Computed values

ZnCdIn4Se8 in C2, +1% uniaxial strain along [001] by r²SCAN -> lattice parameter a 8.254 Å, cell length b 11.61 Å, lattice constant c 8.339 Å, volumetric mass density 5.271 g cm⁻³, average distance from each atom to its closest neighbor 2.565 Å, shortest Se nearest-neighbour distance 2.489 Å
Ga4TeSe3 in P3m1 by PBE+D3(BJ) -> stiffness matrix element C13 10.71 GPa, stiffness matrix element C33 38.44 GPa, stiffness matrix element C44 9.62 GPa, ν_H 0.248
SnSSe in Cm, Cm order with 42% unlike pairs by PBEsol+D3 (remark: doubtful: it includes the strain energy of another functional's geometry) -> formation energy from the elements -0.45 eV/atom
RuNi2Si6 in P-3m1 by GGA-PBEsol -> volume 13.6 A^3/atom
ideal β-cristobalite GeO2 in Fd-3m by revPBE -> volume 21.4 A^3/atom [measured: GeO2 (P42/mnm): volume 9.26 Å³/atom (diffraction)]
Zn2SiO4 phase II, +1.5% biaxial strain in the (001) plane by GGA-PBE -> volume 11.9 A^3/atom [measured: unstrained Zn2SiO4 (R-3): volume 12.52 Å³/atom (diffraction)]
ScGeInTe4, 2D form by r²SCAN (remark: doubtful) -> electron work function 5.17 eV
LuGa2AlS6 in R3 by GGA-PBEsol -> hole effective mass m_h* harmonically averaged over directions 0.894 m_0
Sc2GeSiO7 in Cm, -1.5% biaxial strain in the (001) plane by MACE-MPA-0+D3(BJ) (machine-learned potential) -> volume 12.0 A^3/atom
trigonal GeSb4Te7, +1% biaxial strain in the (0001) plane by rVV10 (remark: doubtful: the gap is so narrow that the bands may be crossed or inverted) -> theoretical lowest direct band-gap energy E_dir 0.108 eV
PtNiGe2 in Pmc21, +2.4% uniaxial strain along [010], other dimensions held by PET-OMat-S (machine-learned potential) -> elastic strain energy 4.695 meV atom⁻¹, uniaxial stress (tension positive) 3.903 GPa
Ga2TeSe in P-6m2, P-6m2 order with 30% unlike pairs by PET-OMAD-S+D3(BJ) (machine-learned potential) -> relative energy vs. the P3m1 ordering with 40% heteroatomic pairs -1.854 meV atom⁻¹
ErEu4Rh6Al18 in F-43m by PBE+U -> volume 19.9 A^3/atom
4H-Ge in P63/mmc, +4.5% biaxial strain in the (0001) plane by CHGNet 0.3.0 (machine-learned potential) -> elastic strain energy 7.754 meV atom⁻¹, average in-plane stress (tensile positive) 1.185 GPa
Cd2TiSiO6 in P4/mmm by SevenNet-l3i5 (machine-learned potential) -> volume 10.6 A^3/atom
PdCr2RuP4 in P-3m1 by MACE-MPA-0 (machine-learned potential) -> bulk modulus 172 GPa
Ge3Pb5O8 in Imm2 by r²SCAN (remark: doubtful: it includes the strain energy of another functional's geometry) -> formation energy from the elements -1.26 eV/atom
P4As in I4/mmm by PBE+rVV10L -> density of states N(E) averaged over approximately E_F ± 0.2 eV 0.369 states/eV per atom
Mg3ZnO4 in Cmmm by GGA-PBEsol -> shear modulus (VRH average) 107.0 GPa, Young's modulus (Voigt–Reuss–Hill average) 264.5 GPa, energy relative to the Pm-3m phase 1.52 meV atom⁻¹
zinc-blende InAs in F-43m, +2% uniaxial strain along [111] by GGA-PBE (remark: without LO-TO splitting) -> highest Γ-point phonon frequency 199 cm^-1 [measured: unstrained InAs (F-43m): highest zone-centre phonon 216.3 cm⁻¹ (Raman line scan)]
ScAl2N3 in P63mc by r²SCAN -> ε_s 10.1
TiMoAlC in P-3m1 by GGA-PBEsol -> density of states N(E) averaged over approximately E_F ± 0.2 eV 0.304 states/eV per atom
La2CoCuSb4 in P-4m2, -0.75% biaxial strain in the (001) plane by GGA-PBEsol (remark: doubtful) -> net spin moment 0.12 μB/atom
Co4GeSi3 in R3, at 16 GPa by GFN1-xTB (tight binding) -> lowest optical phonon frequency at Γ (imaginary shown as negative) 163.5 cm^-1
PdNiS2 in Pmm2 by PET-OMat-S (machine-learned potential) -> shear modulus (VRH average) 19.65 GPa, Young's modulus (Voigt–Reuss–Hill average) 55.23 GPa, ν_H 0.405, longitudinal wave speed c_L in a polycrystal 4.772 km s⁻¹, aggregate shear-wave velocity V_S 1.903 km s⁻¹, Debye temperature Θ_D from the average sound velocity 247.0 K
RuFe in Cm by GGA-PBEsol (remark: doubtful) -> lattice parameter a 8.450 Å, cell length b 2.573 Å, lattice constant c 7.144 Å, volumetric mass density 11.10 g cm⁻³, average distance from each atom to its closest neighbor 2.501 Å, β (conventional cell) 114.9 deg
Co4GeTi in P-6m2, at 5 GPa by GGA-PBE -> volume 11.5 A^3/atom
PtGa4 in Ccce by GGA-PBEsol -> volumetric mass density 8.894 g cm⁻³, average distance from each atom to its closest neighbor 2.570 Å, lattice parameter a 5.599 Å, cell length b 11.54 Å, lattice constant c 5.478 Å, average distance from the Ga site to its 4 nearest neighbors 2.632 Å
Mn2PtNi in Cmmm by GGA-PBEsol -> net spin moment 2.12 μB/atom
Ni2Cu3Al in Pm, +2.4% biaxial strain in the (001) plane by GGA-PBE -> density of states N(E) averaged over approximately E_F ± 0.4 eV 0.777 states/eV per atom, spin polarisation near the Fermi level -26.82 %, largest local magnetic moment (spin contribution) 0.389 μ_B, elastic strain energy 11.14 meV atom⁻¹, average in-plane stress (tensile positive) 5.907 GPa
AlInPAs in R3m, +1.6% biaxial strain in the (11-20) plane by HSEsol -> theoretical band gap 1.46 eV
Hf2CoIr3Si4 in C222 by GGA-PBE -> volumetric mass density 12.18 g cm⁻³, average distance from each atom to its closest neighbor 2.447 Å, lattice parameter a 5.550 Å, cell length b 9.780 Å, lattice constant c 5.551 Å, average distance from the Ir site to its 4 nearest neighbors 2.377 Å